Computed values

Compound; Symmetry; Case; measured; Method; Remark; Result
Mn5Ga2Ge; I-4m2; +2% biaxial strain in the (001) plane; -; DFT (PBEsol); "not the ground state; doubtful"; net magnetization 0.00 Bohr magnetons per atom
KBaP; F-43m; +2.4% biaxial strain in the (110) plane, other dimensions held; -; DD-r2SCANH; -; calculated VBM–CBM gap 2.07 eV
NbW₂Mo₄; C2/m; P = 16 GPa; -; DFT (PBEsol); -; cell volume per atom 14.9 Å³ per atom
BeAl₂P₂; P6₃/mmc; -; -; DFT (PBEsol); -; heat of formation -0.08 eV per atom
silver(I) arsenate; P4̄3n; -; -; WC; -; density of states within about 0.4 eV of the Fermi energy 0.305 states/eV per atom
Zr₃In₂Ga; P4/mmm; -; -; AM05; doubtful: it includes the strain energy of another functional's geometry; heat of formation -0.45 eV per atom
C₁₂H₁₀N₂Te₂; P1; -; -; r2SCAN+D3(BJ); doubtful: the cell isn't fully relaxed; conduction-band effective mass 2.89 m₀
AlTi₂BiO₆; I4mm; -; -; r2SCAN meta-GGA; -; heat of formation -2.65 eV per atom
Mo₃VSe₈; Pmm2; -; -; HSE06 hybrid DFT; doubtful: it includes the strain energy of another functional's geometry; heat of formation -0.73 eV per atom
Sc₂Ni₆B; Fm3̄m; uniaxial [110] strain of +1.6%; -; rMS-RPBEl; -; density of states within about 0.2 eV of the Fermi energy 0.630 states/eV per atom
PtV₂S₂Se₄; C2/m; -; -; vdW-DF3-opt1; doubtful: it includes the strain energy of another functional's geometry; heat of formation -0.67 eV per atom
wurtzite MgSe; P63mc; -0.75% uniaxial strain along [11-20]; -; DFT (PBEsol); -; cell volume per atom 26.1 Å³ per atom
Mn3Fe6Ni4Pd2; P-1; on the lattice of Mn3Fe6Co2Ni4; -; r2SCAN meta-GGA; -; net magnetization 2.05 Bohr magnetons per atom
Cd₆S₄SeTe; Cm; -; -; r2SCAN+rVV10; -; hole effective mass (harmonic mean over directions) 0.328 m₀
vanadium dioxide(R); -; uniaxial [110] strain of +2.4%; -; r2SCAN meta-GGA; -; "density of states within about 0.2 eV of the Fermi energy 0.467 states/eV per atom; DOS spin polarization near EF 100 %; maximum atom-resolved spin moment 1.165 μ_B; strain energy per atom 7.568 meV/atom; stress along the uniaxial loading direction (positive for tension) 10.37 GPa"
Ca₃SnF₂; Cmcm; P = 1.5 GPa; -; r2SCAN meta-GGA; -; calculated VBM–CBM gap 1.32 eV
Cs₂NiF₅; P4/mmm; -; -; DFT (PBEsol); -; net magnetization 0.00 Bohr magnetons per atom
FeAu₅Ag₂; I4/mmm; -; -; WC; -; "density of states within about 0.2 eV of the Fermi energy 0.671 states/eV per atom; DOS spin polarization near EF -58.84 %; maximum atom-resolved spin moment 3.134 μ_B"
NiAuPd₃In; P6̄m2; -; -; DFT (PBEsol); -; heat of formation -0.16 eV per atom
ZrNi₂Sn; P6₃/mmc; -; -; DFT (PBEsol); -; heat of formation -0.58 eV per atom
zirconium germanate; Cm; -; ZrGeO4 (I41/a): volume 10.41 Å³/atom (diffraction); LAK; -; cell volume per atom 13.2 Å³ per atom
Pb3ZnSe4; P-43m; -; -; HSE06 hybrid DFT; -; "calculated direct band gap 1.628 eV; optical transition energy (median) 4.750 eV"
Al₇PSb₆; I4̄m2; ε = +1.5% along [100], all other strain components zero; -; HSE06 hybrid DFT; -; "average nearest-neighbor distance ⟨dNN⟩ 2.625 Å; shortest P–neighbor distance in the first coordination shell 2.480 Å; longest P–X distance (X = first-shell neighbor) 2.498 Å"
YV2O6; C2/m; -; -; SevenNet-0 (machine-learned potential); doubtful: it relaxed to a cell whose proportions differ from the given one's by over 8%; cell volume per atom 15.6 Å³ per atom
Au₂In₂Sb; P3m1; P = 2 GPa; -; HSE06 hybrid DFT; -; density of states within about 0.2 eV of the Fermi energy 0.322 states/eV per atom
C₂H₄N₂Se₂; P2₁/c; P = 1 GPa; -; HSE06+D3; -; conduction-band effective mass 1.29 m₀
MoSiO₂; P3m1; P = 1 GPa; -; MS-PBEl; -; "density of states within about 0.2 eV of the Fermi energy 0.300 states/eV per atom; average electron speed at the Fermi level 5.826 10⁵ m/s"
Mg₂PbZnTe₄; Pm; -; -; AK13; -; conduction-band effective mass 0.50 m₀
In₃VO₇; R3m; -; -; r2SCAN meta-GGA; -; heat of formation -2.05 eV per atom
TiTaRu₂Ga₄; P4mm; -; -; r2SCAN-L; -; density of states within about 0.2 eV of the Fermi energy 0.694 states/eV per atom
CoRh; Pnma; -; -; r2SCAN meta-GGA; -; "density of states within about 0.2 eV of the Fermi energy 0.760 states/eV per atom; DOS spin polarization near EF -56.39 %; Voigt–Reuss–Hill shear modulus 88.16 GPa; Young's modulus (Voigt–Reuss–Hill average) 235.7 GPa; maximum atom-resolved spin moment 2.127 μ_B; νH 0.337"
ZrAl₅C₄; P3m1; -; -; DFT (PBEsol); -; cell volume per atom 12.5 Å³ per atom